{"formula": "ordered LaIn0.5Ga0.5", "sg": "No. 225", "xc": "WC", "calculated band gap [eV]": 0.00}
{"formula": "ZnPtO3", "sg": "R3c", "xc": "MACE-MPA-0 (machine-learned potential)", "bulk modulus [GPa]": 189}
{"formula": "RhSn2", "sg": "No. 140", "case": "biaxial ε∥ = +3%, (110) plane", "xc": "DFT (PBEsol)", "density of states within about 0.2 eV of the Fermi level [states/eV per atom]": 0.429, "energy relative to the unstrained cell [meV/atom]": 21.40, "mean in-plane stress, positive in tension [GPa]": 5.631}
{"formula": "BaAu2GaGe", "sg": "No. 119", "xc": "DFT (PBEsol)", "remark": "without LO-TO splitting", "top optical phonon [cm-1]": 174}
{"formula": "TaCr2", "sg": "No. 227", "case": "uniaxially strained by +1% along [111]", "xc": "HSE06 hybrid DFT", "remark": "without LO-TO splitting", "top optical phonon [cm-1]": 415}
{"formula": "Sc4BSe3", "sg": "No. 65", "xc": "DFT (PBEsol)", "density of states within about 0.2 eV of the Fermi level [states/eV per atom]": 0.292, "shear modulus (Hill average) [GPa]": 62.00, "Young's modulus (Hill average) [GPa]": 152.2, "Poisson's ratio (Hill average)": 0.227, "longitudinal speed of sound in a polycrystal [km/s]": 6.046, "transverse speed of sound in a polycrystal [km/s]": 3.591}
{"formula": "ordered Sn0.5Ge0.2Si0.3", "sg": "No. 160", "xc": "PET-MAD-S 1.6 (machine-learned potential)", "energy of formation [eV/atom]": 0.18}
{"formula": "Zr3PdAu5Al3", "sg": "Imm2", "xc": "DFT (PBEsol)", "remark": "without LO-TO splitting", "top optical phonon [cm-1]": 245}
{"formula": "InAl2P2As", "sg": "Imm2", "xc": "DFT (PBEsol)", "bulk modulus [GPa]": 75}
{"formula": "MgN6", "sg": "No. 70", "xc": "DFT (PBEsol)", "remark": "doubtful: two programs disagree under PBEsol", "volume [Å³/atom]": 18.3}
{"formula": "Nb3B4", "sg": "No. 71", "xc": "DFT (PBEsol)", "lowest optical phonon at the zone centre (negative if imaginary) [cm⁻¹]": 199.6}
{"formula": "BaInAlGe2", "sg": "No. 156", "xc": "MACE-MPA-0 (machine-learned potential)", "lowest optical phonon at the zone centre (negative if imaginary) [cm⁻¹]": 52.63}
{"formula": "Cs2MgH4", "sg": "I4/mmm", "xc": "r2SCAN meta-GGA", "lowest optical phonon at the zone centre (negative if imaginary) [cm⁻¹]": 61.44}
{"formula": "Ba2PCl", "sg": "R-3m", "xc": "r2SCAN meta-GGA", "calculated smallest direct gap [eV]": 1.448}
{"formula": "Ir2Zn3", "sg": "No. 164", "xc": "PET-OMat-S (machine-learned potential)", "energy of formation [eV/atom]": -0.04}
{"formula": "VH4O2Br2", "sg": "C2/m", "xc": "DFT (PBEsol)", "remark": "not the ground state", "net moment [μB/atom]": 0.33}
{"formula": "MnRhF6", "sg": "R-3", "case": "on the lattice of CoRhF6", "xc": "DFT (PBEsol)", "density of states within about 0.2 eV of the Fermi level [states/eV per atom]": 0.641, "spin polarisation near the Fermi level [%]": 100, "largest spin moment on one atom [μB]": 3.324}
{"formula": "BaZrAs2O8", "sg": "No. 147", "xc": "r2SCAN meta-GGA", "mean electron mass [m_e]": 1.44}
{"formula": "KAlS3", "sg": "Cmc21", "xc": "DFT-LDA", "calculated band gap [eV]": 0.39}
{"formula": "ordered In0.5Al0.5Y2Zn", "sg": "No. 166", "xc": "DFT-LDA", "density of states within about 0.2 eV of the Fermi level [states/eV per atom]": 0.677}
{"formula": "B-Ta2O5", "xc": "DFT (PBEsol)", "remark": "without LO-TO splitting", "top optical phonon [cm-1]": 944}
{"formula": "ZnCrF6", "sg": "R-3", "case": "+2.4% uniaxial strain along [0001], other dimensions held", "xc": "mBJ", "largest spin moment on one atom [μB]": 1.598}
{"formula": "Ti3Cu4", "sg": "No. 139", "xc": "AM05", "remark": "doubtful: it includes the strain energy of another functional's geometry", "energy of formation [eV/atom]": -0.12, "observed": "formation enthalpy = -68 kJ/mol (calorimetry)"}
{"formula": "Ti3O", "sg": "No. 65", "xc": "MACE-MPA-0 (machine-learned potential)", "volume [Å³/atom]": 13.4, "observed": "Ti3O (P-31c): volume = 13.72 Å³/atom (diffraction)"}